Simulation summary

| Compound | Space group | Case | observed | Functional | Remark | Result |
|---|---|---|---|---|---|---|
| trigonal CdCu3S4 (cadmium copper sulfide) | P3m1, no. 156 | - | - | PBE | - | DOS within ~0.2 eV of E_F 0.743 states/eV per atom |
| LiPN2 | I-42d | -0.5% biaxial strain in the (001) plane | unstrained LiPN2 (I-42d): volume = 9.31 Å³/atom (diffraction) | optB88-vdW | - | volume per atom 9 Å3/atom |
| tetragonal Ti-Ta-W-Mo compound TiTaW2Mo4 | P4/mmm, no. 123 | - | - | PBEsol | - | DOS within ~0.2 eV of E_F 0.573 states/eV per atom; modulus of rigidity (Hill average) 113.1 GPa; E_Hill 296.7 GPa; C11 402.1 GPa; C12 214.8 GPa; C13 170.8 GPa |
| Fe2CoPd2Ni3 | Pmm2 | - | - | EAM (force field) | - | compression modulus 153 GPa |
| rhombohedral ordered MgS0.5Se0.5 | R3m, no. 160 | external pressure of 3 GPa | - | PBE | - | volume per atom 24 Å3/atom |
| ABW-type CsAlSiO4 | - | - | - | HSE06 | - | computed energy gap 6.4 eV |
| La2ScRuO6 | P4/mmm | - | - | r2SCAN | - | DOS within ~0.2 eV of E_F 0.198 states/eV per atom; spin polarization around the Fermi energy -95.13 %; maximum spin magnetic moment on a single atom 0.777 Bohr magnetons |
| Li2Ni3C2 | Pbam | - | - | PBE | - | magnetic moment per atom 0.0 μB/atom |
| hexagonal AlBNP | P-6m2, no. 187 | external pressure of 1 GPa | - | HSE06@PBE | - | computed energy gap 1.2 eV |
| cubic Pb2FeCoO6 (lead iron cobalt oxide) | Fm-3m, no. 225 | - | - | LDA | doubtful | magnetic moment per atom 0.4 μB/atom |
| CuAu-ordered InGaP2 | P-4m2 | - | - | PBE | - | lowest zone-center optical phonon frequency (negative if imaginary) 79.94 cm^-1 |
| cubic CuAgO (copper silver oxide) | F-43m, no. 216 | - | - | SevenNet-0 (machine-learned potential) | - | lowest zone-center optical phonon frequency (negative if imaginary) 61.78 cm^-1 |
| monoclinic Sb2RuFeO6 | C2/m, no. 12 | external pressure of 20 GPa | - | PBE | - | lattice parameter a 5.637 Å; unit cell dimension b 5.213 Å; lattice parameter c 7.491 Å; crystallographic density D_x 7.502 g/cm^3; average nearest-neighbor distance 1.924 Å; minimum first-shell coordination distance d_min of Fe 1.840 Å |
| wurtzite InSb | - | - | InSb (F-43m): volume = 34.12 Å³/atom (diffraction) | PBEsol | - | volume per atom 35 Å3/atom |
| ilmenite-type SnTiO3 | R-3 | - | highest zone-centre phonon = 706 cm⁻¹ (powder, 300 K, Raman) | PBEsol | without LO-TO splitting | highest Γ-point phonon frequency 683 cm^-1 |
| monoclinic Mn-Co-Ni compound MnCoNi6 | C2/m, no. 12 | -0.5% isotropic strain within the (001) plane | - | PBE | - | longest Co bond length in the first coordination shell 2.493 Å; lattice strain perpendicular to the (001) planes 0.471 % |